Computed values

| compound | symmetry | system | observed | theory | result |
|---|---|---|---|---|---|
| Co4Nb4Ge7 | I4/mmm, #139 | - | - | DFT-PBE | cell length a 12.96 angstrom; c lattice constant 5.142 angstrom |
| CaF2-type NiSi2 | - | (111) in-plane biaxial strain of +1.5% | unstrained NiSi2 (C1, Fm-3m): density = 4.859 g/cm³ (X-ray); unstrained NiSi2 (cubic, Fm-3m): a = 5.406 Å | DFT-PBE | cell length a 5.477 angstrom; ρ 4.646 g/cm3; nearest-neighbor distance averaged over all atoms 2.351 angstrom; shortest center-to-vertex distance in the Ni coordination polyhedron 2.351 angstrom; first-shell Ni bond distance (max.) 2.379 angstrom; relative change in the (111) interplanar spacing -1.207 % |
| ZnLa2O4 | I4/mmm, #139 | - | - | DFT-PBEsol | cell length a 3.891 angstrom; c lattice constant 12.55 angstrom; ρ 7.116 g/cm3; nearest-neighbor distance averaged over all atoms 2.134 angstrom; shortest center-to-vertex distance in the La coordination polyhedron 2.275 angstrom; first-shell La bond distance (max.) 2.275 angstrom |
| InGa2Sb3 | P3m1, #156 | - | - | DFT-PBEsol | cell length a 4.424 angstrom; c lattice constant 10.84 angstrom; ρ 5.601 g/cm3; nearest-neighbor distance averaged over all atoms 2.674 angstrom |
| K2Mn2CoO4 | C2/c, #15 | - | - | PBE+U | cell length a 15.10 angstrom; b-axis lattice constant 6.731 angstrom; c lattice constant 5.807 angstrom; cell angle beta (conventional cell) 102.7 deg |
| Hf2Au | I4/mmm, #139 | - | a = 3.231, c = 11.606 Å (X-ray powder diffraction) | DFT-PBEsol | cell length a 3.206 angstrom; c lattice constant 11.52 angstrom; ρ 15.54 g/cm3; nearest-neighbor distance averaged over all atoms 2.935 angstrom |
| TiWTaC3 | P3m1, #156 | (0001) in-plane biaxial strain of -0.5% | - | DFT-PBEsol | cell length a 3.070 angstrom; c lattice constant 7.581 angstrom; ρ 12.04 g/cm3; nearest-neighbor distance averaged over all atoms 2.169 angstrom; shortest center-to-vertex distance in the Ta coordination polyhedron 2.190 angstrom; first-shell Ta bond distance (max.) 2.205 angstrom |
| Sr2LaIn | Fm-3m, #225 | - | - | DFT-PBE | cell length a 8.490 angstrom; ρ 4.656 g/cm3; nearest-neighbor distance averaged over all atoms 3.676 angstrom |
| GeBiSbTe4 | R3m, #160 | - | - | rVV10 | cell length a 4.391 angstrom; c lattice constant 42.02 angstrom; ρ 6.487 g/cm3; nearest-neighbor distance averaged over all atoms 3.058 angstrom |
| Pd3PtAl3Ge | R3, #146 | (0001) in-plane biaxial strain of +1.6% | - | DFT-PBEsol | cell length a 7.022 angstrom; c lattice constant 8.274 angstrom; ρ 9.416 g/cm3; nearest-neighbor distance averaged over all atoms 2.558 angstrom; shortest center-to-vertex distance in the Pd coordination polyhedron 2.546 angstrom; first-shell Pd bond distance (max.) 3.060 angstrom |
| ZrPbPBr | - | sheet | - | DFT-PBEsol | cell length a 3.562 angstrom; b-axis lattice constant 6.066 angstrom; nearest-neighbor distance averaged over all atoms 2.653 angstrom; z_max − z_min of the atomic positions 7.455 angstrom |
| ordered In0.5Al0.5As0.25Sb0.75 | Imm2, #44 | at a pressure of 1 GPa | - | DFT (r2SCAN) | cell length a 5.696 angstrom; b-axis lattice constant 5.795 angstrom; c lattice constant 11.90 angstrom; ρ 6.121 g/cm3; nearest-neighbor distance averaged over all atoms 2.740 angstrom; shortest center-to-vertex distance in the Sb coordination polyhedron 2.753 angstrom |
| PrLa4Co10P10 | I4/mmm, #139 | - | - | DFT-PBE | cell length a 3.796 angstrom; c lattice constant 55.17 angstrom |
| GaAsP2 | - | two-dimensional crystal, uniaxial strain of +0.75% parallel to the shortest primitive vector | - | DFT-PBE | cell length a 3.722 angstrom; b-axis lattice constant 21.28 angstrom; nearest-neighbor distance averaged over all atoms 2.347 angstrom; z_max − z_min of the atomic positions 5.229 angstrom; shortest center-to-vertex distance in the P coordination polyhedron 2.305 angstrom; first-shell P bond distance (max.) 2.444 angstrom |
| HfTe2 | P-3m1, #164 | (0001) in-plane biaxial strain of +2.4% | unstrained HfTe2 (CdI2 type, P-3m1): a = 3.951, c = 6.659 Å | PBE+D3(BJ) | cell length a 3.976 angstrom; c lattice constant 6.487 angstrom; ρ 8.107 g/cm3; nearest-neighbor distance averaged over all atoms 2.886 angstrom; shortest center-to-vertex distance in the Hf coordination polyhedron 2.886 angstrom; first-shell Hf bond distance (max.) 2.886 angstrom |
| 4H-ZnS | - | (0001) in-plane biaxial strain of +1% | unstrained ZnS (4H, P63mc): a = 3.82, c = 12.48 Å; unstrained ZnS (hexagonal, P63mc): density = 4.087 g/cm³ (298 K) | DFT (LDA) | cell length a 3.785 angstrom; c lattice constant 12.20 angstrom; ρ 4.277 g/cm3; nearest-neighbor distance averaged over all atoms 2.302 angstrom; shortest center-to-vertex distance in the Zn coordination polyhedron 2.299 angstrom; first-shell Zn bond distance (max.) 2.310 angstrom |